| Formula | Symmetry | System | Method | Remark | Result | measured |
|---|---|---|---|---|---|---|
| Ca4Ta2O9 | P63/m | - | r²SCAN50 | - | calculated smallest direct gap 9.666 eV | - |
| monoclinic Cu2SiS3 | Cc | +1.2% uniaxial strain along [001] | DFT-HSE06 | - | calculated smallest direct gap 2.419 eV; E_strained − E_unstrained 0.823 meV per atom; stress along the uniaxial loading direction (positive for tension) 1.245 GPa | unstrained Cu2SiS3 (Cc): band gap = 2.56 eV (powder) |
| BaCaS2 | P63/mmc | - | DFT-HSE06 | - | calculated smallest direct gap 3.666 eV | - |
| GaAlPAs | R3m | - | DFT-HSE06 | - | calculated smallest direct gap 2.146 eV | - |
| LaFClI | R3m | - | PBEsol+D3 | - | calculated smallest direct gap 2.963 eV | - |
| rock-salt gallium nitride | - | - | TASK | - | calculated smallest direct gap 3.994 eV | GaN (wurtzite, P63mc): band gap = 3.4 eV (at Γ) |
| pyrite-type GeN₂ | Pa3̄ | 10 GPa | DFT-HSE06 | - | calculated smallest direct gap 4.843 eV | - |
| CuGaSnTe₄ | I4̄ | - | GW (G₀W₀@HSE06) | - | calculated smallest direct gap 1.337 eV | - |
| Al₄GeO₈ | C2/m | +2% uniaxial strain parallel to [100] | DFT-HSE06 | - | calculated smallest direct gap 5.981 eV | - |
| Hg2ZnSSe2 | Imm2 | - | DFT-HSE06 | - | calculated smallest direct gap 0.637 eV | - |
| InSnS₃ | P3̄1m | using the InGeS₃ cell parameters | BEEF-vdW | - | calculated smallest direct gap 1.135 eV | - |
| Sn₂Cd₃SSe₄ | R3m | using the Sn₂Ge₃SSe₄ cell parameters | HISS | doubtful: it relaxed to a cell whose proportions differ from the given one's by over 8% | calculated smallest direct gap 1.554 eV | - |
| chalcopyrite copper aluminum ditelluride | - | biaxial ε∥ = -1.5%, (100) plane | DFT-HSE06 | - | calculated smallest direct gap 2.269 eV; E_strained − E_unstrained 2.897 meV per atom; average in-plane normal stress (+ tensile, − compressive) -1.136 GPa | unstrained CuAlTe2 (I-42d): band gap = 2.06 eV (approximate) |
| Cu2InScSe3S | P1 | on the lattice of Cu2InAlSe3S | DFT-HSE06 | - | calculated smallest direct gap 2.170 eV | - |
| MgAl2SnO6 | R3 | +1% biaxial strain in the (0001) plane | DFT-HSE06 | - | calculated smallest direct gap 5.082 eV | - |
| ZrSSe | C2/m | - | rVV10 | - | calculated smallest direct gap 0.528 eV | - |